DFT results

- tetragonal Ce2CoCu3Si4 [#134]: r2SCAN largest atomic magnetic moment 1.43 μ_B, saturation magnetisation μ_0M_s 0.00 T, unsigned degree of spin polarisation at E_F 60 %
- rhombohedral NiMnF6 [#148], transition: Curie: r2SCAN+U fit to orders mean-field T_C from exchange constants fitted to the energies of magnetic configurations 63 K, θ_CW (fit to energies of magnetic configurations) 60 K, magnon bandwidth from energy mapping 27 meV, spin wave stiffness coefficient from exchange constants fitted to spin configurations 26 meV Å²; vs measured: Curie-Weiss temperature 44 K (LiSbF6 type)
- orthorhombic LiCrSe2 [#62]: r2SCAN cell volume per atom 18.1 Å3/atom
- orthorhombic CsPr2Ag3Te5 [#63]: r2SCAN+rVV10 cell volume per atom 32.2 Å3/atom; vs measured: volume 32.10 Å³/atom (293 K, diffraction)
- cubic sodium borohydride [#216]: r2SCAN formation energy per atom -0.36 eV atom⁻¹; vs measured: NaBH4 (Fm-3m): formation enthalpy -188.6 kJ/mol (298 K)
- HgHfSe2 [P-3m1]: HSE06 calculated minimum vertical gap between the valence and conduction bands 0.82 eV
- Sr2CaIrO6 [P21/c]: r2SCAN ρ 6.07 g/cm^3, formation energy with respect to competing phases -42 meV/atom, cohesive energy (E_coh) 5.35 eV atom⁻¹
- Lu3AuN [Pm-3m]: r2SCAN largest atomic magnetic moment 0.09 μ_B, saturation magnetisation μ_0M_s 0.10 T, unsigned degree of spin polarisation at E_F 70 %, magnetic energy difference ΔE = E_other − E_FM (lowest-energy other order) 7 meV per magnetic atom
- monoclinic SrGa2As2 [#10]: r2SCAN ρ 5.13 g/cm^3, formation energy with respect to competing phases -21 meV/atom, cohesive energy (E_coh) 3.43 eV atom⁻¹; vs measured: density 5.175 g/cm³ (monoclinic, 200 K, X-ray density)
- tetragonal RbCdP [#129]: HSEsol magnetic moment 0.00 μ_B/atom
- cubic K3AsO4 [#217]: HSE06 calculated E_g 5.32 eV
- rhombohedral PtGeF6 [#148]: r2SCAN formation energy per atom -1.98 eV atom⁻¹
- Cr3ReO6F2 [Cmmm]: r2SCAN formation energy per atom -2.33 eV atom⁻¹
- Rb3Mg2HgBi3 [Cmme]: r2SCAN+rVV10 formation energy per atom -0.51 eV atom⁻¹
- orthorhombic uranium borocarbide [#63]: r2SCAN ρ 11.88 g/cm^3, formation energy with respect to competing phases -41 meV/atom, cohesive energy (E_coh) 6.94 eV atom⁻¹, DOS at the Fermi level 0.54 per eV per atom
- Sc2CuHg [Fm-3m]: r2SCAN formation energy per atom -0.35 eV atom⁻¹
- monoclinic CsCuSe3 [#15]: r2SCAN+rVV10 magnetic moment 0.00 μ_B/atom
- orthorhombic Cs2CuO2 [#71]: r2SCAN magnetic moment 0.00 μ_B/atom
- rhombohedral Rb2KCu3P2 [#166]: r2SCAN ρ 3.81 g/cm^3, formation energy with respect to competing phases 23 meV/atom, cohesive energy (E_coh) 2.97 eV atom⁻¹
- vacancy-ordered double perovskite cesium hexabromoplatinate: r2SCAN high-frequency dielectric constant ε_∞ (r2SCAN) 3.83
- tetragonal LiMoF4 [#109]: r2SCAN calculated E_g 2.85 eV
- trigonal Hg3Mn2Te2Cl6 [#164]: r2SCAN+rVV10 formation energy per atom -1.06 eV atom⁻¹
- hexagonal CaPb2F6 [#189]: HSE06 calculated E_g 4.15 eV
- tetragonal KLi2NbO4 [#121]: HSE06 calculated minimum vertical gap between the valence and conduction bands 6.96 eV